Computed values

[r²SCAN] Mg1 N2 Zr1 (space group I41/amd, tetragonal): formation energy per atom = -1.61 eV/atom
[GGA-PBEsol] Ag1 Ni6 Sb1 (space group P-6m2, hexagonal), same cell size and shape as Ni6InSb: minimum optical phonon frequency ω_min at the Γ point (imaginary modes negative) = 88.78 cm^-1
[r²SCAN] HgPbSe2 (space group Pmc21): average electron effective mass = 0.47 m_0
[r²SCAN+SOC] Mo6 Ta1 (space group R-3m, rhombohedral), (0001) biaxial strain, ε = -2%: D(E) averaged from about 0.2 eV below to about 0.2 eV above E_F = 0.457 states/eV per atom, total energy per atom referenced to zero strain = 16.35 meV/atom, mean in-plane stress (negative in compression) = -8.307 GPa
[r²SCAN] ordered Sn0.5Si0.125Ge0.375 (space group P3m1, trigonal): formation energy per atom = 0.06 eV/atom
[SevenNet-0 (machine-learned potential)] Ti2CSb (space group P63/mmc): elastic stiffness c44 = 54.73 GPa, ν (Hill average) = 0.330, longitudinal wave speed c_L in a polycrystal = 5.803 km s⁻¹, aggregate shear-wave velocity V_S = 2.925 km s⁻¹, Debye temperature from elastic constants = 393.1 K
[PET-OMAD-S (machine-learned potential)] W1 Zr1 (space group Fd-3m, cubic): atomic volume = 17.9 A^3/atom
[HISS] Cd2 Pt1 (space group Cmcm, orthorhombic), same cell size and shape as PtAg2: D(E) averaged from about 0.2 eV below to about 0.2 eV above E_F = 0.244 states/eV per atom
[r²SCAN+D3(BJ)-ATM] Be3 Cd1 Te6 Zn2 (space group P3m1, trigonal): calculated E_gap = 1.65 eV
[rSCAN] Al1 Na1 Si1 (space group P-6m2, hexagonal): atomic volume = 24.1 A^3/atom; vs experiment: Al1 Na1 Si1 (P4/nmm): volume 21.03 Å³/atom (diffraction)
[PET-MAD-S 1.6 (machine-learned potential)] Cu1 Ga3 P2 Te2 (space group P-4m2, tetragonal): polycrystalline shear modulus in the Voigt-Reuss-Hill approximation = 36.50 GPa, VRH Young's modulus = 91.83 GPa, elastic stiffness c11 = 116.8 GPa, elastic stiffness c12 = 25.00 GPa, elastic stiffness c13 = 46.45 GPa, elastic stiffness c33 = 99.90 GPa
[PBEsol+SOC] Ge2 Mn2 Pr1 (space group I4/mmm, tetragonal) (remark: doubtful: the run may have ended in a false, metastable or unconverged electronic or spin state): magnetization M = 1.13 μB/atom; vs experiment: saturation moment per atom 0.78 μB (ThCr2Si2 type, powder, 4.2 K, at 20 kOe, Faraday method)
[PET-OMAD-S (machine-learned potential)] In1 K1 S2 (space group R-3m, rhombohedral) (remark: without LO-TO splitting): maximum zone-center phonon frequency (no LO-TO splitting) = 280 cm^-1
[optB88-vdW] Al2 Ir1 Pt1 (space group P4/mmm, tetragonal): formation energy per atom = -0.94 eV/atom
[GGA-PBEsol] Ba3 S1 Se2 (space group P-3m1, trigonal) (remark: without LO-TO splitting): maximum zone-center phonon frequency (no LO-TO splitting) = 205 cm^-1
[HSE] CsPbI3 (space group I4/mcm) (remark: without LO-TO splitting): maximum zone-center phonon frequency (no LO-TO splitting) = 112 cm^-1
[PBEsol+DMFT] Y3Co2Ga (space group P4/mmm), -1.5% biaxial strain in the (001) plane: calculated E_gap = 0.00 eV
[BLYP] YLuV2Se8 (space group I-4), +1.5% biaxial strain in the (001) plane, other dimensions held: total energy per atom referenced to zero strain = 4.457 meV/atom, mean in-plane stress (negative in compression) = 1.752 GPa
[PET-OMat-S (machine-learned potential)] Ge2 Mg1 Rh2 Sr1 (space group P-3m1, trigonal): elastic stiffness c44 = 37.87 GPa, ν (Hill average) = 0.257, longitudinal wave speed c_L in a polycrystal = 4.519 km s⁻¹, aggregate shear-wave velocity V_S = 2.583 km s⁻¹, Debye temperature from elastic constants = 315.9 K
[PBEsol+D3(BJ)] Ga2 Mg6 Sr1 (space group P4/mmm, tetragonal): formation energy per atom = -0.20 eV/atom
[GGA-PBEsol] Ag3 Ca1 Ga2 (space group P6/mmm, hexagonal): atomic volume = 19.3 A^3/atom
[GGA-PBEsol] Al2 Ga1 P3 (space group Imm2, orthorhombic), uniaxial strain ε = +1% along [100]: total energy per atom referenced to zero strain = 0.772 meV/atom, stress along the uniaxial loading direction (positive for tension) = 1.252 GPa
[HSE] Ta3NbAs4Se4 (space group Pm): calculated E_gap = 0.00 eV
[r²SCAN] ordered Al0.5Ga0.5PTe3Se (space group P1, triclinic): atomic volume = 32.3 A^3/atom